With HSE12, we obtain for RbBa2TaO5 [Immm, no. 71] a calculated band gap of 5.3 eV.

With r2SCAN+rVV10, we obtain for a sheet of TiMo2S6 [Cm] (2 layers) (remark: doubtful: the gap is so narrow that the bands may be crossed or inverted) a calculated band gap of 0.1 eV.

Calculations on a (010)-oriented YZrSe3 surface [P2_1/m, no. 11] (d_slab = 5.7 Å) with PBEsol yield a calculated band gap of 0.0 eV.

With HSEsol, we obtain for Hg3STe2 [Imm2, no. 44] a calculated band gap of 0.0 eV.

With HSE06, we obtain for YCuAl [P-62m, no. 189] a calculated band gap of 0.0 eV.

Calculations on a (110) film of Mg3Zn2In (~9 Å thick, indexed on the ordered crystal's axes, outermost Mg replaced by Ag) with PBEsol yield a calculated band gap of 0.0 eV.

With r2SCAN, we obtain for a (010)-oriented Ti4Ni2P3 surface [Amm2, no. 38] (d_slab = 10.7 Å) a calculated band gap of 0.0 eV.

Calculations on Zr2S [P-3m1] with HISS yield a calculated band gap of 0.0 eV.

Calculations on a (110)-oriented Ba4PtAg2 surface [C2/m, no. 12] (d_slab = 4.5 Å) with r2SCAN yield a calculated band gap of 0.0 eV.

With HSE06, we obtain for a (111)-oriented Sc6Ga2N surface [Fm-3m, no. 225] (d_slab = 20.1 Å) a calculated band gap of 0.0 eV.

With HSE06, we obtain for SrRhGa3 [I4mm, no. 107] a calculated band gap of 0.0 eV.

Calculations on a (10-10)-oriented LiSnS2 surface [R-3m, no. 166] (d_slab = 4.3 Å) with r2SCAN (remark: doubtful: a label or description may not fit the structure that was computed) yield a calculated band gap of 1.3 eV.

With HSE06, we obtain for GeC [P-6m2, no. 187] a calculated band gap of 1.2 eV.

Calculations on a (100)-oriented GaAlBAs3 surface [Imm2, no. 44] (d_slab = 9.4 Å) with HSE06 yield a calculated band gap of 0.5 eV.

With HSE12s, we obtain for a (110)-oriented Ag9Cu surface [Pmmm, no. 47] (d_slab = 4.6 Å) a calculated band gap of 0.0 eV.

Calculations on ScCuGa [Pnma] with LAK yield a calculated band gap of 0.0 eV.

Calculations on NiAs-type TiS with mBEEF yield a calculated band gap of 0.0 eV.

Calculations on ordered CaAl0.5Ga1.5B2O7 [R3, no. 146] with BEEF-vdW yield a calculated band gap of 4.2 eV.

Calculations on SrMg4O5 [C2/m, no. 12] with revTPSS yield a calculated band gap of 3.4 eV.

With M06-SX, we obtain for CuAg2InTiSe4 [P-42m] a calculated band gap of 2.2 eV.

With PBEsol+D3(BJ)+SOC, we obtain for Li2InGaS4 [I-4] a calculated band gap of 2.5 eV.

With HSE06, we obtain for a (001)-oriented Mg5Pd6Sn surface [P2/m, no. 10] (d_slab = 6.6 Å) a calculated band gap of 0.0 eV.

Calculations on a (101) film of TaRu3Ge2 (about 11 Å thick (on the ordered crystal's own axes), with Ni for the outermost Ru) with HSE06 yield a calculated band gap of 0.0 eV.

With HISS, we obtain for a (100)-oriented FrLiZnPo2 surface [I-4m2, no. 119] (d_slab = 6.8 Å) a calculated band gap of 1.6 eV.

With SCAN, we obtain for Ba2HfO4 [I4/mmm, no. 139] a calculated band gap of 3.8 eV.

With r2SCAN, we obtain for a (11-20)-oriented CsTlTe surface [P3m1, no. 156] (d_slab = 9.9 Å) a calculated band gap of 1.8 eV.

With r2SCAN, we obtain for the (11-20) surface of Sc2AsSb [R-3m] (7.9 Å film) a calculated band gap of 0.0 eV.

In experiments on bulk Cu2SiS3 (Cc), the band gap is 2.56 eV (powder). Calculations on a (010)-oriented monoclinic Cu2SiS3 surface (d_slab = 16.6 Å) with HSE06 yield a calculated band gap of 1.6 eV.

Calculations on a (110) film of CaNbRh2 (about 9 Å thick (on the ordered crystal's own axes), with Sr for the outermost Ca) with rev-vdW-DF2 yield a calculated band gap of 0.0 eV.

With HSE06, we obtain for a (11-20)-oriented ordered Mg0.4Zn0.6S0.8Te0.2 surface [R3m, no. 160] (d_slab = 3.9 Å) a calculated band gap of 3.4 eV.

With HSE12, we obtain for a (110)-oriented Cu2HgGeS2Se2 surface [Fmm2, no. 42] (d_slab = 5.6 Å) a calculated band gap of 2.3 eV.

With HSE06, we obtain for a (11-20)-oriented ordered K0.8Na0.2At surface [R-3m, no. 166] (d_slab = 10.0 Å) a calculated band gap of 3.6 eV.